rhombohedral ordered In₀.₈Ga₀.₂Sb (space group #160)
functional: PBEsol
remark: doubtful
density of states within about 0.2 eV of the Fermi energy: 0.027 states/eV per atom

B1 CaTe, point defect Caᵢ×, Te-rich limit, 32-atom supercell
functional: revPBE
remark: doubtful: it includes the strain energy of another functional's geometry
energy of formation: 6.7 eV

In2Al3AsSb4 (space group R3m), (11-20) surface, 8.9 Å film
functional: PBE
nearest-neighbor distance averaged over all atoms: 2.668 angstrom
slab thickness between the outermost nuclei: 7.773 angstrom
minimum nearest-neighbour distance: 2.492 angstrom

HgZnTe2 (space group P-4m2), Bi substituting for Te, 25% Bi
functional: SCAN
calculated HOMO-LUMO energy gap ΔE_HL: 0.000 eV

CoAl (space group R-3m), (11-20) surface, 8.0 Å film
functional: PBEsol
surface formation energy: 2.1 J m⁻²

wurtzite CdSe(112̄0) surface, film thickness 4.3 Å
functional: PBE+D3(BJ)
surface formation energy: 0.4 J m⁻²

cubic NiTi₂(111) surface (space group #225), film thickness 6.7 Å
functional: PET-OMat-S (machine-learned potential)
surface formation energy: 1.3 J m⁻²

cuprite (Cu₂O), (111) facet, film thickness 9.8 Å
functional: r2SCAN
ionization potential: 4.8 eV
observed: ionisation energy 5.54 eV (cuprite, simple cubic, (111) face, 300 K, photoemission with 6 eV laser light)

B1 NaBr
functional: SCAN
remark: doubtful: it includes the strain energy of another functional's geometry
E_form: -1.9 eV per atom
observed: formation enthalpy -361 kJ/mol (compiled standard enthalpy)

cubic LiRuGa₂(110) surface (space group #225), film thickness 10.7 Å
functional: PBEsol
work function φ: 4.3 eV

rock-salt LiCl(001) surface (space group #225), film thickness 15.4 Å
functional: PET-OMAD-S+D3(BJ) (machine-learned potential)
surface formation energy: 0.4 J m⁻²

trigonal TaSiC₂ (space group #156), point defect V(Ta)×, pure-element reservoirs, 36-atom supercell
functional: r2SCAN
energy of formation: 2.5 eV

β-Ga2O3 (space group C2/m), (100) surface, 11.9 Å film
functional: vdW-DF2
remark: doubtful: it includes the strain energy of another functional's geometry
surface formation energy: 0.5 J m⁻²

orthorhombic Ti₃NbN₄ (space group #65)
functional: vdW-DF-cx
density of states within about 0.4 eV of the Fermi energy: 0.434 states/eV per atom

orthorhombic Mg₂Ag₅ (space group #71), point defect Au(Mg), 25% Au substitution
functional: PBEsol
density of states within about 0.4 eV of the Fermi energy: 0.282 states/eV per atom

rhombohedral In₄P₂AsSb (space group #160), point defect Ge(In) (next to 3 P and 1 Sb), 1 in every 16 substituted
functional: PBE
substitution energy: 1.1 eV

tetragonal NbRu₂Al (space group #123)
functional: PBE
a-axis length: 3.114 angstrom
c-axis lattice parameter: 6.099 angstrom

monoclinic PtLiAgH₂ (space group #15)
functional: PET-OMat-S (machine-learned potential)
Debye temperature Θ_D from the average sound velocity: 258.1 K

orthorhombic Ni₃GeSi₂ (space group #59)
functional: PW91
density of states within about 0.4 eV of the Fermi energy: 0.308 states/eV per atom

rhombohedral In₂NSb(112̄0) surface (space group #160), film thickness 5.8 Å
functional: PBE
density of states within about 0.2 eV of the Fermi energy: 0.222 states/eV per atom

Ta2NbSi6 (space group C222), (001) surface, 19.7 Å film
functional: PBE
density of states within about 0.2 eV of the Fermi energy: 0.561 states/eV per atom

trigonal Ta₂Mo₂CN₃ (space group #156)
functional: PBEsol
E_form: -0.7 eV per atom

monoclinic Ni₃Ga₄(001) surface (space group #12), film thickness 4.6 Å
functional: PBE
work function φ: 4.4 eV

monoclinic GeSi₂N₄ (space group #6), point defect V(N)× (site 1 of 8), pure-element reservoirs, 28-atom supercell
functional: PET-OMat-S (machine-learned potential)
energy of formation: 3.6 eV